Y2Mn2O7 (Fd-3m) / DFT-r2SCAN / net magnetic moment: 0.55 μB/atom; vs measured: saturation moment per atom = 0.4818 μB (powder, 5 K, magnetization versus field)
Sr2Zn5Si3 (P4mm) / r²SCAN, with independent particles / film's extinction coefficient k at 365 nm: 3.23 / film's refractive index n at 365 nm: 2.74
GdTiSbO6 (P312), temperature: 300, mass of: Sb, mass: 180.9 / Boltzmann equation in r²SCAN, with Sb's mass set to 180.9 / mean width of the phonons, as a share of their frequency, at 300 K by the Boltzmann equation in r2SCAN, with one element's mass changed: 1.73 % / share of the lattice thermal conductivity that is tunnelling between modes at 300 K by the Boltzmann equation in r2SCAN, with one element's mass changed: 3.36 % / share of the heat-carrying phonons' scattering that is by four-phonon collisions at 300 K by the Boltzmann equation in r2SCAN, with one element's mass changed: 4.2 % / free path beyond which half of the heat is carried at 300 K by the Boltzmann equation in r2SCAN, with one element's mass changed: 37.7 nm
Sc4Ga2O (I4/mmm) / DFT-HSE06 / theoretical band gap: 0.00 eV
Ag2HgSiSe3S (Cm) / G0W0@r²SCAN (with r²SCAN's spin-orbit coupling added) / theoretical least direct gap by G0W0 with spin-orbit coupling: 1.33 eV / theoretical excess of the least direct gap over the band gap by G0W0 with spin-orbit coupling: 0.05 eV
ThSbTe (P4/nmm) / r²SCAN+rVV10 / volume: 29.9 Å³/atom
ScGe (Cmcm) / DFT-r2SCAN / spin polarisation of the current, negative for the minority spin: 0.00 % / lowest plasma frequency of any direction: 2.29 eV / highest plasma frequency of any direction: 5.79 eV / resistivity times mean free path: 15.8 10⁻¹⁶ Ω m² / resistivity times mean free path, along the best axis: 7.4 10⁻¹⁶ Ω m² / resistivity times mean free path, along the worst axis: 50.1 10⁻¹⁶ Ω m²
Sr2CaSi2N2 (P21/m), (110) slab / DFT-r2SCAN / work function: 2.07 eV
Nb3Re2C (P4132) / r²SCAN, intrinsic part, bands filled at 300 K / spin Hall conductivity in r2SCAN with the spin along its own flow: 0 ħ/e S/cm / spin Hall conductivity in r2SCAN: -741 ħ/e S/cm
MgSe2O5 (Pbcn) / DFT-r2SCAN / shear modulus: 38 GPa / Young's modulus: 96 GPa
N-phase NaNbO3 / DFT-r2SCAN / formation energy: -2.74 eV/atom; vs measured: NaNbO3 (Pbcm): formation enthalpy = -1315.9 kJ/mol (298 K)
Ta3Al (Pm-3n), (210) surface / DFT-r2SCAN / work function: 4.29 eV
ScO (Pmmn), (010) slab / DFT-r2SCAN / surface energy: 1.14 J/m2
Rb2Mn3O4 (C2/c) / Boltzmann equation in the hybrid HSE06 / share of the lattice thermal conductivity that is tunnelling between modes at 300 K by the Boltzmann equation in HSE06: 17.56 % / mean width of the phonons, as a share of their frequency, in HSE06 at 300 K: 3.1 %
Li3NiFe4O8 (C2/m) / r²SCAN+U / net magnetic moment: 0.69 μB/atom
Sr3CaIr2O9 (P-3m1), (01-12) slab / DFT-r2SCAN / surface energy: 0.92 J/m2
Zr4CoN2 (Cmcm), (001) slab / DFT-r2SCAN / surface energy: 2.27 J/m2
CuHg2BS4 (I-42m) / the Bethe-Salpeter equation for an X-ray absorption spectrum (on r²SCAN's bands) / cross-section at the first peak of the S K edge by the Bethe-Salpeter equation: 0.24 Mb
Ba2Ag3In (Cm) / r²SCAN, for the best-conducting or the mean polarisation (remark: above a zero of ε1 at 0.61 eV that is too damped to count) / energy of the lowest plasmon for the best-conducting or the mean polarisation: 7.94 eV
CuGaCl4 (P-42c) / an independent-particle absorption spectrum (r²SCAN, shifted to HSE06's gap) / Abbe number: 31.7 / long-wave birefringence by independent particles: 0.020 / spread of the onset of absorption between polarisations: 0.05 eV / long-wave refractive index by independent particles: 1.77 / electronic permittivity by independent particles: 3.13 / theoretical height of the onset of absorption above the band gap: 0.10 eV
Sr6PdAu2 (Pnnm) / DFT-r2SCAN / net magnetic moment: 0.00 μB/atom
ordered Hg0.5Cd0.5S (P3m1), temperature: 300, grain: 20 / Boltzmann equation in PET-MAD, on a structure that the potential relaxed and DFT didn't / share of the lattice thermal conductivity that is tunnelling between modes at 300 K by the Boltzmann equation in a learned potential: 6.00 % / share of the heat-carrying phonons' scattering that is by four-phonon collisions at 300 K by the Boltzmann equation in a learned potential: 37.0 % / free path beyond which half of the heat is carried at 300 K by the Boltzmann equation in a learned potential: 9.6 nm / lattice thermal conductivity along a at 300 K by the Boltzmann equation in a learned potential: 1.69 W/(m K) / lattice thermal conductivity along b at 300 K by the Boltzmann equation in a learned potential: 1.69 W/(m K) / lattice thermal conductivity along c at 300 K by the Boltzmann equation in a learned potential: 1.18 W/(m K)
LuInO3 (P63cm) / DFT-r2SCAN / lattice thermal conductivity along a at 300 K by the Boltzmann equation in r2SCAN: 8.84 W/(m K) / lattice thermal conductivity along b at 300 K by the Boltzmann equation in r2SCAN: 8.84 W/(m K) / lattice thermal conductivity along c at 300 K by the Boltzmann equation in r2SCAN: 10.70 W/(m K) / free path beyond which half of the heat is carried at 300 K by the Boltzmann equation in r2SCAN: 115.3 nm / mean lattice thermal conductivity with one isotope of each element at 300 K by the Boltzmann equation in r2SCAN: 9.48 W/(m K) / share of the heat-carrying phonons' scattering that is by four-phonon collisions at 300 K by the Boltzmann equation in r2SCAN: 3.9 %
La4AuTe3 (Cmmm) / DFT-r2SCAN / volume: 33.5 Å³/atom
Cs2MnSnTe4 (Fddd) / r²SCAN+rVV10 / lowest optical vibration: 20 cm⁻¹
ScV2O6 (Cm) / r²SCAN+U with the gap of HSE06, with independent particles / film's extinction coefficient k at 248 nm: 1.02 / film's refractive index n at 248 nm: 2.93
W3P (I-42m) / DFT-r2SCAN / density: 16.63 g/cm³ / energy above competing phases: 104 meV/atom / cohesive energy: 6.93 eV/atom / states at Fermi level: 0.57 per eV per atom
BaPtIn6 (P4/mmm) / DFT-r2SCAN / net magnetic moment: 0.00 μB/atom
HfNbInC (P63mc), spin-orbit: if heavy / Eliashberg theory (on r²SCAN's linear response, with PBEsol's spin-orbit correction) / superconducting temperature by isotropic Eliashberg theory: 0.0 K / superconducting temperature by anisotropic Eliashberg theory in r2SCAN, with any correction for spin-orbit coupling: 0.0 K / electron-phonon coupling λ: 0.30 / logarithmic mean energy of the phonons that couple in r2SCAN, with any correction for spin-orbit coupling: 21.9 meV / Sommerfeld coefficient γ in r2SCAN, with any correction for spin-orbit coupling: 3.78 mJ/(mol K²) / product of λ and the phonons' mean square energy in r2SCAN, with any correction for spin-orbit coupling: 316 meV²
Hf3Ta2B6 (Cmmm) / DFT-r2SCAN / density: 12.72 g/cm³ / energy above competing phases: 11 meV/atom / cohesive energy: 7.45 eV/atom / states at Fermi level: 0.24 per eV per atom
Pr4As3Se (Cmmm), (010) surface / DFT-r2SCAN / surface energy: 0.66 J/m2
Na2FeAlSi4O12 (C2) / r²SCAN+U / formation energy: -2.88 eV/atom